DFT results

DFT-r2SCAN gives Sr<sub>2</sub>Pd<sub>2</sub>Cd (Immm, #71) a V/N of 25 Å^3/atom. DFT-r2SCAN gives RbFeCl3 (P63/mmc) a V/N of 26 Å^3/atom. DFT-r2SCAN predicts that Rb<sub>5</sub>K<sub>2</sub>Pb<sub>8</sub> (R-3m, #166) has a V/N of 44 Å^3/atom. In experiments on FeTiO3 (R-3), the volume is 10.53 Å³/atom (diffraction). r²SCAN+U predicts that FeTiO<sub>3</sub> (P-1, #2) has a V/N of 11 Å^3/atom. r²SCAN+U gives RbKMnAl<sub>4</sub>O<sub>9</sub> (Cmcm, #63) a V/N of 12 Å^3/atom. DFT-r2SCAN predicts that CrVF<sub>6</sub> (R-3, #148) has a V/N of 12 Å^3/atom. r²SCAN+rVV10 predicts that RbRu3O5N (P21/m) has a V/N of 15 Å^3/atom. DFT-r2SCAN gives LuNiAlSi<sub>2</sub> (I-4m2, #119) a V/N of 15 Å^3/atom. r²SCAN+rVV10 predicts that K<sub>2</sub>(HF)<sub>4</sub>F<sub>2</sub>·H<sub>2</sub>O (C2, #5) has a V/N of 12 Å^3/atom. r²SCAN+D4 gives GaTeI7 (Cm) a V/N of 47 Å^3/atom. r²SCAN+rVV10 predicts that KAl(CO<sub>3</sub>)(OH)<sub>2</sub> (Cmcm, #63) has a V/N of 10 Å^3/atom. DFT-PBE gives Gd<sub>3</sub>Ni<sub>3</sub>Bi<sub>4</sub> (I-43d, #220) a V/N of 23 Å^3/atom. DFT-r2SCAN gives Lu<sub>2</sub>Cu<sub>3</sub>In (P6<sub>3</sub>/mmc, #194) a V/N of 18 Å^3/atom. In experiments on Rb2AgVSe4 (Fddd), the volume is 30.71 Å³/atom (diffraction). r²SCAN+rVV10 predicts that Rb<sub>2</sub>AgVSe<sub>4</sub> (Fddd, #70) has a V/N of 30 Å^3/atom. r²SCANh gives Li<sub>5</sub>Cu<sub>3</sub>S<sub>4</sub> (P-42m, #111) a V/N of 15 Å^3/atom. r²SCAN+rVV10 gives Li<sub>2</sub>ZnSiSe<sub>4</sub> (Pc, #7) a V/N of 22 Å^3/atom. r²SCAN+U predicts that monoclinic AgF₄Mn (P2₁/c) has a V/N of 13 Å^3/atom. r²SCAN+rVV10 predicts that CsInCl<sub>3</sub> (Fm-3m, #225) has a V/N of 32 Å^3/atom. DFT-r2SCAN gives Pb<sub>3</sub>WO<sub>6</sub> (P1, #1) a V/N of 16 Å^3/atom. DFT-r2SCAN gives Ni<sub>16</sub>Cu<sub>6</sub>Si<sub>7</sub> (Fm-3m, #225) (non-spin-polarized) a V/N of 11 Å^3/atom. DFT-r2SCAN predicts that Th<sub>3</sub>Ir<sub>2</sub>AuGa<sub>3</sub> (P-62m, #189) has a V/N of 21 Å^3/atom. r²SCAN+rVV10 predicts that CaMn<sub>2</sub>Bi<sub>2</sub> (P-3m1, #164) has a V/N of 28 Å^3/atom. Measurements on Cs2AgSbCl6 (Fm-3m) find a volume of 30.32 Å³/atom (213 K, diffraction). DFT-PBE gives double perovskite Cs<sub>2</sub>AgSbCl<sub>6</sub> a V/N of 32 Å^3/atom. DFT-r2SCAN predicts that Hf<sub>2</sub>Fe<sub>17</sub> (R-3m, #166) has a V/N of 13 Å^3/atom. DFT-PBE predicts that SrReN<sub>3</sub> (C2/c, #15) has a V/N of 17 Å^3/atom. DFT-r2SCAN predicts that NiSeS (P213) has a V/N of 17 Å^3/atom. r²SCAN+U gives CoMn(TeO<sub>3</sub>)<sub>2</sub> (Pmc2<sub>1</sub>, #26) a V/N of 15 Å^3/atom. DFT-PBE predicts that La<sub>5</sub>Cu<sub>3</sub>O<sub>11</sub> (P4/mmm, #123) has a V/N of 14 Å^3/atom. DFT-PBE gives LaSeCl (Pnma, #62) a V/N of 26 Å^3/atom. DFT-r2SCAN gives LaGd3O4Cl4 (Amm2) a V/N of 18 Å^3/atom. r²SCAN+rVV10 gives Pb<sub>2</sub>MnNbO<sub>6</sub> (Cm, #8) a V/N of 13 Å^3/atom. r²SCAN+rVV10 predicts that LiCuS (P4<sub>2</sub>/mmc, #131) has a V/N of 17 Å^3/atom.